We ran MACE-MPA-0 (machine-learned potential) on rock-salt RbH ((001) in-plane biaxial strain of -1%) and found that its volume is 26 Å³/atom. Experiment gives unstrained RbH (Fm-3m) a volume of 27.50 Å³/atom (diffraction).